With vdW-DF3-opt2, we obtain for BaCrO4 [Pnma] an elastic stiffness c33 of 108 GPa, an elastic stiffness c44 of 1.3 GPa and an elastic stiffness c66 of 18.4 GPa.
Calculations on orthorhombic CsPbBr3 [Pnma] with vdW-DF-cx yield an elastic stiffness c33 of 16.7 GPa, an elastic stiffness c44 of 5.7 GPa and an elastic stiffness c66 of 6.9 GPa.
With DFT-HSE06, we obtain for perovskite YTiO3 [Pnma] an elastic stiffness c33 of 296 GPa, an elastic stiffness c44 of 67.0 GPa and an elastic stiffness c66 of 93.6 GPa.
Experiment gives C (Fd-3m) a C44 of 576 GPa (diamond, single crystal, 298 K, adiabatic). With r²SCAN0, we obtain for cubic diamond (carbon) an elastic stiffness c33 of 1174 GPa, an elastic stiffness c44 of 626 GPa and an elastic stiffness c66 of 626 GPa.
Calculations on stibnite diantimony trisulfide [Pnma, orthorhombic] with r²SCAN+rVV10 yield an elastic stiffness c33 of 45.6 GPa, an elastic stiffness c44 of 31.8 GPa and an elastic stiffness c66 of 9.0 GPa.
Calculations on marcasite-type iron diselenide with RPBE yield an elastic stiffness c33 of 216 GPa, an elastic stiffness c44 of 67.0 GPa and an elastic stiffness c66 of 103 GPa.
With optB86b-vdW, we obtain for cobalt monophosphide (CoP) [Pnma, orthorhombic] an elastic stiffness c33 of 329 GPa, an elastic stiffness c44 of 117 GPa and an elastic stiffness c66 of 121 GPa.
Experiment gives CrB2 (P6/mmm) a C33 of 343.3 GPa (single crystal, 300 K, rectangular parallelepiped resonance), a C44 of 143.1 GPa (single crystal, 300 K, rectangular parallelepiped resonance) and a C66 of 233.2 GPa (single crystal, 300 K, rectangular parallelepiped resonance). Calculations on AlB2-type CrB2 [P6/mmm] with optB86b-vdW yield an elastic stiffness c33 of 442 GPa, an elastic stiffness c44 of 153 GPa and an elastic stiffness c66 of 236 GPa.
Measurements on SnO2 (P42/mnm) find a C33 of 449.6 GPa (cassiterite (rutile structure), 298 K), a C44 of 103.1 GPa (single crystal, 300 K) and a C66 of 207.4 GPa (cassiterite (rutile structure), 298 K). Calculations on cassiterite (tin(IV) oxide) with LAK yield an elastic stiffness c33 of 414 GPa, an elastic stiffness c44 of 91.7 GPa and an elastic stiffness c66 of 200 GPa.
Calculations on scheelite-type PbWO4 [I41/a] with rev-vdW-DF2 yield an elastic stiffness c33 of 93.2 GPa, an elastic stiffness c44 of 25.3 GPa and an elastic stiffness c66 of 40.6 GPa.
With rev-vdW-DF2, we obtain for half-Heusler ZrNiSn [F-43m] an elastic stiffness c33 of 243 GPa, an elastic stiffness c44 of 67.9 GPa and an elastic stiffness c66 of 67.9 GPa.
Experiment gives Bi12GeO20 (I23) a C44 of 25.5 GPa (cubic, single crystal). With DFT (LDA), we obtain for sillenite Bi12GeO20 an elastic stiffness c33 of 141 GPa, an elastic stiffness c44 of 29.8 GPa and an elastic stiffness c66 of 29.8 GPa.
With optB88-vdW, we obtain for δ-dinickel silicide an elastic stiffness c33 of 316 GPa, an elastic stiffness c44 of 42.6 GPa and an elastic stiffness c66 of 60.4 GPa.
Calculations on AuIn2 [Fm-3m] with r²SCANh yield an elastic stiffness c33 of 94.4 GPa, an elastic stiffness c44 of 25.2 GPa and an elastic stiffness c66 of 25.2 GPa.
Calculations on Cs2HgCl4 [Pnma] with optB86b-vdW yield an elastic stiffness c33 of 15.7 GPa, an elastic stiffness c44 of 1.3 GPa and an elastic stiffness c66 of 2.1 GPa.
With PBE0, we obtain for calcium boride (CaB6) [Pm-3m, cubic] an elastic stiffness c33 of 460 GPa, an elastic stiffness c44 of 44.4 GPa and an elastic stiffness c66 of 44.4 GPa.